Computed values

compound & space group & method & result & observed \\
\hline
ThCaH₄ & No. 123 & PBEsol & intrinsic (phonon-limited) resistivity along the easy transport direction at 300 K 11.11 μΩ·cm; resistivity anisotropy ρ_max/ρ_min 1.81; phonon contribution to the electrical resistivity at 77 K (Ziman formula) 2.52 μΩ·cm; temperature coefficient of resistivity (TCR) due to electron-phonon scattering at 300 K 0.43 % per K; Drude scattering time τ at 300 K 22.9 fs; DFT-PBEsol intraband plasma frequency 3.68 eV & - \\
Ni₂CaAs₂ & No. 139 & PBEsol & intrinsic (phonon-limited) resistivity along the easy transport direction at 300 K 15.87 μΩ·cm; resistivity anisotropy ρ_max/ρ_min 2.09; phonon contribution to the electrical resistivity at 77 K (Ziman formula) 4.83 μΩ·cm; temperature coefficient of resistivity (TCR) due to electron-phonon scattering at 300 K 0.35 % per K; Drude scattering time τ at 300 K 8.6 fs; DFT-PBEsol intraband plasma frequency 4.85 eV & plasma energy 4.34 eV (single crystal, in the basal plane, 300 K, ab-plane reflectance) \\
AlZnPd₂ & No. 123 & r2SCAN & intrinsic (phonon-limited) resistivity along the easy transport direction at 300 K 8.91 μΩ·cm & - \\
InCdPt & No. 129 & PBEsol & intrinsic (phonon-limited) resistivity along the easy transport direction at 300 K 5.90 μΩ·cm; resistivity anisotropy ρ_max/ρ_min 1.21; line resistivity at 8 nm linewidth and 300 K (square cross-section) 16.9 μΩ·cm & - \\
PtPdTe₂ & No. 160 & PBEsol & intrinsic (phonon-limited) resistivity along the easy transport direction at 300 K 12.65 μΩ·cm; resistivity anisotropy ρ_max/ρ_min 1.92; phonon contribution to the electrical resistivity at 77 K (Ziman formula) 3.18 μΩ·cm; temperature coefficient of resistivity (TCR) due to electron-phonon scattering at 300 K 0.34 % per K; Drude scattering time τ at 300 K 8.1 fs; DFT-PBEsol intraband plasma frequency 6.32 eV & - \\
SnCd₂K₂As & No. 99 & PBEsol & intrinsic (phonon-limited) resistivity along the easy transport direction at 300 K 20.06 μΩ·cm; resistivity anisotropy ρ_max/ρ_min 23.20; phonon contribution to the electrical resistivity at 77 K (Ziman formula) 6.52 μΩ·cm; temperature coefficient of resistivity (TCR) due to electron-phonon scattering at 300 K 0.34 % per K; Drude scattering time τ at 300 K 15.2 fs; DFT-PBEsol intraband plasma frequency 3.30 eV & - \\
ZnSrSi₂ & No. 63 & PBEsol & intrinsic (phonon-limited) resistivity along the easy transport direction at 300 K 20.36 μΩ·cm; resistivity anisotropy ρ_max/ρ_min 2.50; phonon contribution to the electrical resistivity at 77 K (Ziman formula) 5.01 μΩ·cm; temperature coefficient of resistivity (TCR) due to electron-phonon scattering at 300 K 0.37 % per K; Drude scattering time τ at 300 K 9.4 fs; DFT-PBEsol intraband plasma frequency 4.08 eV & - \\
Li3Al2 & R-3m & r2SCAN & intrinsic (phonon-limited) resistivity along the easy transport direction at 300 K 9.79 μΩ·cm; resistivity anisotropy ρ_max/ρ_min 1.26; r2SCAN electron-phonon resistivity at 77 K in the Ziman approximation 1.03 μΩ·cm; r2SCAN phonon-limited TCR at 300 K 0.405 % per K; electron transport lifetime τtr at 300 K (Drude model, r2SCAN) 16.3 fs; r2SCAN plasma frequency 5.35 eV & - \\
NiZrSiH & No. 156 & PBEsol & intrinsic (phonon-limited) resistivity along the easy transport direction at 300 K 26.35 μΩ·cm; resistivity anisotropy ρ_max/ρ_min 1.51; phonon contribution to the electrical resistivity at 77 K (Ziman formula) 4.78 μΩ·cm; temperature coefficient of resistivity (TCR) due to electron-phonon scattering at 300 K 0.40 % per K; Drude scattering time τ at 300 K 6.5 fs; DFT-PBEsol intraband plasma frequency 4.72 eV & - \\
NiBe & Pm-3m & PBEsol & intrinsic (phonon-limited) resistivity along the easy transport direction at 300 K 6.54 μΩ·cm; resistivity anisotropy ρ_max/ρ_min 1.00; phonon contribution to the electrical resistivity at 77 K (Ziman formula) 0.53 μΩ·cm; temperature coefficient of resistivity (TCR) due to electron-phonon scattering at 300 K 0.45 % per K; Drude scattering time τ at 300 K 17.5 fs; DFT-PBEsol intraband plasma frequency 6.54 eV & - \\
Sc₂ON & No. 166 & PBEsol & intrinsic (phonon-limited) resistivity along the easy transport direction at 300 K 9.68 μΩ·cm; resistivity anisotropy ρ_max/ρ_min 1.25; phonon contribution to the electrical resistivity at 77 K (Ziman formula) 0.31 μΩ·cm; temperature coefficient of resistivity (TCR) due to electron-phonon scattering at 300 K 0.50 % per K; Drude scattering time τ at 300 K 13.7 fs; DFT-PBEsol intraband plasma frequency 5.87 eV & - \\
Ca2LaN2 & P-3m1 & PBEsol & intrinsic (phonon-limited) resistivity along the easy transport direction at 300 K 15.16 μΩ·cm; resistivity anisotropy ρ_max/ρ_min 30.68; phonon contribution to the electrical resistivity at 77 K (Ziman formula) 2.27 μΩ·cm; temperature coefficient of resistivity (TCR) due to electron-phonon scattering at 300 K 0.39 % per K; Drude scattering time τ at 300 K 49.1 fs; DFT-PBEsol intraband plasma frequency 2.11 eV & - \\